We ran LDA on tetragonal HfH2 (-1.6% biaxial strain in the (001) plane) and found that its volume is 8.2 Å³ per atom. In the lab, unstrained HfH2 (I4/mmm) shows a volume of 8.77 Å³/atom (diffraction). We ran PBE0@PBE on fluorite-type PbF2 and found that its calculated minimum vertical band gap is 6.603 eV. Experiment gives it a band gap of 5.0 eV (CaF2 type, approximate).